Calculated properties

As measured, GePtZr (Pnma) at ambient pressure has a volume of 16.91 Å³/atom (295 K, diffraction). With DFT-LDA, we obtain for cubic GePtZr (F$\bar{4}$3m, #216) (at 6 GPa) a V/N of 18.1 A^3/atom.

In the lab, InI (Cmcm) shows a volume of 37.20 Å³/atom (diffraction). Calculations on InI (P63/mmc) with DFT (PBE) yield a V/N of 42.7 A^3/atom.

Calculations on monoclinic MoTi (P2$_1$/m, #11) with DFT (PBEsol) yield a V/N of 15.5 A^3/atom.

Measurements on Cd (P63/mmc) at ambient pressure find a volume of 21.59 Å³/atom (diffraction). With SevenNet-0 (machine-learned potential), we obtain for hcp elemental cadmium (at 1 GPa) a V/N of 22.4 A^3/atom.

As measured, CaO (Fm-3m) has a volume of 13.92 Å³/atom (300 K, diffraction). With DFT (PBEsol), we obtain for burnt lime a V/N of 13.6 A^3/atom.

Experiment gives CaMg2As2 (P-3m1) at ambient pressure a volume of 23.26 Å³/atom (diffraction). Calculations on CaMg2As2 (P-3m1) (at 3 GPa) with DFT-LDA yield a V/N of 21.4 A^3/atom.

With r2SCAN meta-GGA, we obtain for cubic Al$_2$MoNi (Fm$\bar{3}$m, #225) a V/N of 13.4 A^3/atom.

When LaTe (Fm-3m) is measured, the volume is 33.11 Å³/atom (diffraction). Calculations on rock-salt lanthanum monotelluride (Fm$\bar{3}$m, #225) with r2SCAN meta-GGA yield a V/N of 34.2 A^3/atom.

In experiments on unstrained Li (Fm-3m), the volume is 21.35 Å³/atom (diffraction). With r2SCAN meta-GGA, we obtain for face-centered cubic elemental lithium (+2.4% biaxial strain in the (110) plane) a V/N of 21.5 A^3/atom.

Experiment gives unstrained AuZn (Pm-3m) a volume of 16.23 Å³/atom (diffraction). Calculations on B2 AuZn (+1% uniaxial strain along [111]) with DFT (PBEsol) yield a V/N of 15.4 A^3/atom.

Experiment gives unstrained PdTe2 (P-3m1) a volume of 23.90 Å³/atom (113 K, diffraction). With SevenNet-0 (machine-learned potential), we obtain for trigonal palladium ditelluride (P$\bar{3}$m1, #164) (+1.6% biaxial strain in the (0001) plane) a V/N of 25.8 A^3/atom.

Experimentally, ZnTe (F-43m) has a volume of 28.08 Å³/atom (diffraction). Calculations on zinc telluride with DFT (PBEsol) yield a V/N of 27.9 A^3/atom.

In experiments on Li2Se (Fm-3m), the volume is 18.05 Å³/atom (diffraction). Calculations on antifluorite dilithium selenide with DFT (PBEsol) yield a V/N of 17.5 A^3/atom.

As measured, SiO2 (P42/mnm) at ambient pressure has a volume of 7.79 Å³/atom (diffraction). Calculations on rutile-type silicon(IV) oxide (at 16 GPa) with DFT-LDA yield a V/N of 7.4 A^3/atom.

With DFT (PBEsol), we obtain for chalcopyrite copper aluminium ditelluride a V/N of 26.9 A^3/atom.

In the lab, unstrained WC (P-6m2) shows a volume of 10.38 Å³/atom (diffraction). With DFT (PBEsol), we obtain for alpha-tungsten monocarbide (+0.75% biaxial strain in the (10-10) plane) a V/N of 10.4 A^3/atom.

When unstrained ZrIr3 (Pm-3m) is measured, the volume is 15.33 Å³/atom (diffraction). Calculations on L12 ZrIr3 (Pm-3m) (+1.5% biaxial strain in the (001) plane) with DFT-LDA yield a V/N of 15.3 A^3/atom.

With PET-OMAD-S (machine-learned potential), we obtain for trigonal CdHgS$_2$ (P3m1, #156) (at 2 GPa) a V/N of 24.3 A^3/atom.

As measured, unstrained AuIn2 (Fm-3m) has a volume of 22.91 Å³/atom (diffraction). With PET-MAD-S 1.6 (machine-learned potential), we obtain for cubic AuIn$_2$ (Fm$\bar{3}$m, #225) (+1% biaxial strain in the (111) plane) a V/N of 23.9 A^3/atom.

Measurements on unstrained SiC (F-43m) find a volume of 10.35 Å³/atom (diffraction). With DFT (PBEsol), we obtain for zinc-blende carborundum (+3% biaxial strain in the (110) plane) a V/N of 10.9 A^3/atom.

With MACE-MPA-0 (machine-learned potential), we obtain for tetragonal STeZn$_2$ (P$\bar{4}$m2, #115) (-1.5% biaxial strain in the (001) plane) a V/N of 24.5 A^3/atom.

When TiH2 (Fm-3m) is measured, the volume is 7.25 Å³/atom (diffraction). With r2SCAN meta-GGA, we obtain for delta-titanium(II) hydride a V/N of 7.1 A^3/atom.

With DFT (PBEsol), we obtain for ScGaN2 (P3m1) a V/N of 12.8 A^3/atom.

With DFT (PBE), we obtain for D022 TiAl3 (I4/mmm) (+2% uniaxial strain along [110]) a V/N of 16.2 A^3/atom.